[DFT (r2SCAN)] WC-type NNb, -3% uniaxial strain along [11-20]: average transverse strain = 0.641 %
[hybrid DFT (HSE06)] HfMoN2Zr in R3m: E_form = -1.2 eV per atom
[r2SCAN+D3(BJ)] HfS4Si in I4_1/amd (remark: without LO-TO splitting): maximum zone-center phonon frequency (no LO-TO splitting) = 596 cm⁻¹
[RPA@r2SCAN] Ir2NiGa in P4/mmm (remark: doubtful: it includes the strain energy of another functional's geometry): E_form = -0.2 eV per atom
[DFT (r2SCAN)] Ni2RhZn3 in P4/mmm: electrical resistivity at 300 K = 7 micro-ohm cm
[DFT (r2SCAN)] rock-salt SSc, -0.75% uniaxial strain along [001]: mean atomic volume = 18 Å³ per atom [experiment: unstrained SSc (Fm-3m): volume 17.23 Å³/atom (diffraction)]
[DFT (PBEsol)] Cu2Ge4VZr in P4mm: elastic constant C33 = 208.3 GPa, elastic constant C44 = 96.68 GPa, Poisson's ratio ν_H in the Hill approximation = 0.244, v_L (polycrystal) = 5.678 km s⁻¹, polycrystalline transverse sound velocity = 3.305 km s⁻¹, Debye temperature from elastic constants = 443.6 K
[PBEsol+SOC] CuMgPtTl in F-43m: wavenumber of the lowest-lying optical phonon at the Brillouin zone centre (negative if imaginary) = 76.37 cm⁻¹